First-principles data

| Crystal | Space group | Case | Theory | Remark | Calculated smallest direct gap [eV] | observed |
|---|---|---|---|---|---|---|
| MgO (magnesium oxide) | - | at p = 9 GPa | DFT-PBEsol | - | 5.175 | MgO (Fm-3m) at ambient pressure: band gap 8.0 eV (probably optical gap) |
| AgCd₂CCl | P4/mmm | - | DFT-r2SCAN | - | 1.034 | - |
| marcasite-type RuAs2 | Pnnm | - | revPBE | - | 0.828 | - |
| alpha-PbO | P4/nmm | -0.5% biaxial strain in the (001) plane | PBE+D3(BJ) | - | 2.171 | unstrained PbO (P4/nmm): smallest direct gap 2.84 eV (300 K, optical absorption) |
| CsRbSiBrI₅ | Imm2 | - | PBE+SOC | doubtful: the gap is so narrow that the bands may be crossed or inverted | 0.122 | - |
| Ga₈PAs₆Sb | Pmm2 | +2% biaxial strain in (001), no Poisson relaxation | HSE06@PBE | - | 0.767 | - |
| Al₄TeSe₂S | - | nanosheet, under an in-plane biaxial strain of +3% | PBE+D3(BJ) | - | 1.809 | - |
| Sn₂BiPCl₂ | - | nanosheet | HSE06@PBE | - | 1.003 | - |
| Ta₂Re₂S₅Se₃ | Pm | - | PBE+D3(BJ) | - | 1.244 | - |
| BaSrZr₂O₆ | Imm2 | at p = 4 GPa | HSE06@PBE | - | 5.501 | - |
| rock-salt LiCl | Fm-3m | - | DFT-PBE | - | 6.259 | band gap 9.4 eV (rock salt, mostly low-temperature values) |
| Hf2ZrTiO8 | Pmm2 | +2% biaxial strain in the (001) plane | r2SCANh | - | 4.783 | - |
| TlNaTiF₆ | F4̄3m | - | r2SCANh | - | 4.885 | - |
| 2H-molybdenum ditelluride | - | -2% uniaxial deformation along [112̄0] | r2SCAN+rVV10 | - | 1.139 | unstrained MoTe2 (P63/mmc): smallest direct gap 1.06 eV (spectroscopic ellipsometry) |
| CdZnSSe | P3m1 | at p = 2 GPa | PBE0 | - | 2.448 | Cd0.5Zn0.5S0.5Se0.5 (wurtzite, P63mc): band gap 2.45 eV (film, 300 K, optical transmission) |
| Ag₂Cu₂OS | Cmm2 | -1% uniaxial deformation along [100] | B3LYP | - | 2.235 | - |
| Ge2SiN4 | R3m | - | PBE0@PBE | - | 3.762 | - |
| Hf₃TiS₈ | - | nanosheet, under an in-plane biaxial strain of +2% | HSE06+D3(BJ) | - | 1.639 | - |
| Mg₂ZnO₃ | P3̄m1 | +2% isotropic strain within the (0001) plane | PBE+D3(BJ) | - | 3.081 | - |
| zinc-blende SiGe | F4̄3m | +1.6% isotropic strain within the (110) plane | PBE0@PBE | - | 2.695 | - |
| Li₃LaBi₂ | P3̄m1 | +1% isotropic strain within the (0001) plane | RPBE | - | 0.771 | - |
| NaLiB2F8 | Amm2 | - | DFT-PBEsol | - | 8.356 | - |
| Y₂GeSiO₇ | Pm | - | HSE06@PBE | - | 5.998 | - |
| GeSi7 | P-43m | - | GW (G₀W₀@PBE) | - | 0.865 | - |